First-principles data

According to r2SCAN+D3(BJ), P substituting for N (next to 4 Ge) in HfGe5N8 (space group R-3m) (1 in 16) has a computed widest gap in the density of states around E<sub>F</sub> of 0.684 eV and a computed occupied-unoccupied gap of 0.684 eV.

At the SevenNet-0 (machine-learned potential) level, Ru3Ir2Co5 (space group P3m1) shows a VRH shear modulus G of 50.24 GPa, an isotropic Young's modulus in the Voigt–Reuss–Hill (VRH) scheme of 142.4 GPa, an elastic stiffness c11 of 428.7 GPa, an elastic stiffness c12 of 313.9 GPa, an elastic stiffness c13 of 195.0 GPa and an elastic stiffness c33 of 365.1 GPa.

According to PBEsol, neutral antisite Mg on the La sublattice (Mg<sub>La</sub>) (site 2 of 2) in tetragonal YLa<sub>2</sub>Mg (space group I-4m2) (36-atom host supercell, chemical potentials taken from the elemental phases) has a formation energy of 0.06 eV.

At the r²SCAN level, Zn substituting for Ga (site 4 of 7) in Ga7AlN6As2 (space group P3m1) (1 in 21) shows a cell parameter a of 3.328 Å, a c-axis length of 22.57 Å, a mean separation between the doped site and its nearest neighbour (NN) of 1.933 Å and a volume change per atom of -0.819 %.

At the r²SCAN level, Ni on the Cu site (Ni<sub>Cu</sub>) (next to 4 Cu and 8 Rh) in tetragonal Cu<sub>5</sub>Rh<sub>4</sub> (space group I4/mmm) (1 of 15 replaced) shows a near-Fermi-level density of states (DOS, window half-width ≈ 0.4 eV) of 1.083 states/eV per atom.

At the HSE06 level, the (10-10) face of rhombohedral zinc cyanamide (ZnCN<sub>2</sub>) (space group R-3m) (9.3 Å slab) shows an average distance from each atom to its closest neighbor of 1.410 Å, a slab thickness d between the centres of the outermost atoms of 9.058 Å and a minimum atomic pair distance r<sub>min</sub> of 1.184 Å.

At the r2SCAN+rVV10 level, Ni on the Mn site (Ni<sub>Mn</sub>) in orthorhombic MnMg<sub>3</sub>O<sub>4</sub> (space group Cmmm) (1 of 8 replaced) shows a net spin magnetisation per cell of 3 μB and a highest spin moment of any atom of 4.336 μB.

According to PBEsol, trigonal Al<sub>2</sub>Ta<sub>3</sub>Zr<sub>3</sub>C<sub>4</sub> (space group P3m1) has a cell parameter a of 3.190 Å and a c-axis length of 19.28 Å.

According to MGGAC, hexagonal iron (Fe) (space group P6/mmm) has a magnetic moment per atom of 2.65 Bohr magnetons per atom. As measured, Fe (bcc ferrite (α)) has a saturation moment per atom of 2.22 μB.

According to LDA (VWN), hexagonal Pt<sub>3</sub>Cr (space group P6<sub>3</sub>/mmc) has a magnetic moment per atom of 0.60 Bohr magnetons per atom. Measurements on Pt3Cr (Pm-3m) find a net moment of 0.63 μB/atom (from the magnetisation, on an annealed alloy).

At the r²SCAN level, a (100)-oriented slab of Ga<sub>2</sub>Mo<sub>2</sub>Hf (thickness t ≈ 10 Å (ordered-cell indices)) shows an E<sub>vac</sub> − E<sub>F</sub> of 4.32 eV.

According to PBEsol, Bi on the Ti site (Bi<sub>Ti</sub>) (site 1 of 3) in monoclinic Ti<sub>5</sub>MgN<sub>6</sub> (space group C2/m) (1 of 15 replaced) has a near-Fermi-level density of states (DOS, window half-width ≈ 0.4 eV) of 0.312 states/eV per atom.

At the vdW-DF-cx level, the (11-20) face of rhombohedral ZnZr<sub>2</sub>N (space group R-3m) (9.8 Å slab) shows a near-Fermi-level density of states (DOS, window half-width ≈ 0.2 eV) of 0.576 states/eV per atom.

At the PET-OMat-S (machine-learned potential) level, Ge substituting for Ga (site 1 of 2) in Mg3Ga (space group R-3m) (1 in 8) shows a substitution energy E<sub>sub</sub> of 0.00 eV.

At the TASK level, Bi on the Te site (Bi<sub>Te</sub>) (site 1 of 2) in rhombohedral LaCsTe<sub>2</sub> (space group R3m) (1 of 14 replaced) shows a net spin magnetisation per cell of 0.981 μB and a highest spin moment of any atom of 0.371 μB.

At the SG4 level, Hf substituting for Sc (12-fold site) in Sc6ZnSb2 (space group P-62m) (5.56% Hf) shows a near-Fermi-level density of states (DOS, window half-width ≈ 0.4 eV) of 1.264 states/eV per atom.

According to MACE-MPA-0 (machine-learned potential), tetragonal Ru<sub>6</sub>Mn<sub>2</sub>Nb<sub>3</sub>Ta (space group I4mm) has an isotropic aggregate V<sub>S</sub> of 2.528 km s⁻¹ and an elastic-constant Debye temperature T<sub>D</sub> of 340.5 K.

According to TM, the (110) face of orthorhombic Zr<sub>2</sub>ScMg (space group Pmm2) (5.1 Å slab) (remark: doubtful: it includes the strain energy of another functional's geometry) has a surface energy per unit area of 1.48 J/m2.

According to PET-MAD-S 1.6+D3(BJ) (machine-learned potential), a freestanding sheet of monoclinic TeSe<sub>2</sub> (space group C2/m) (2-layer slab) has a cleavage energy of 0.38 J/m2.

At the r²SCAN level, the (100) face of tetragonal MnPdCaGe<sub>2</sub> (space group I-4m2) (4.1 Å slab) (remark: doubtful) shows a spin polarization ratio near the Fermi energy of -8.91 %.

According to PBEsol, the (110) face of monoclinic SnMn<sub>2</sub>Sr<sub>2</sub>O<sub>8</sub> (space group C2/m) (5.2 Å slab) has a computed bandgap of 0.67 eV.

At the r²SCAN level, S on the Cl site (S<sub>Cl</sub>) in a sheet of AlInCl<sub>6</sub> (1 of 24 replaced) (remark: doubtful) shows an E<sub>vac</sub> − E<sub>VBM</sub> of 7.84 eV.

According to TASK, a neutral Sb vacancy (2-fold site) in CsRbSb2S4 (space group C2) (32-atom cell) has a net spin magnetisation per cell of 1 μB and a highest spin moment of any atom of 0.098 μB.

At the PBEsol level, Ba on the Ca site (Ba<sub>Ca</sub>) in hexagonal Al<sub>2</sub>Ni<sub>3</sub>Ca (space group P6/mmm) (1 of 6 replaced) shows a near-Fermi-level density of states (DOS, window half-width ≈ 0.4 eV) of 0.458 states/eV per atom.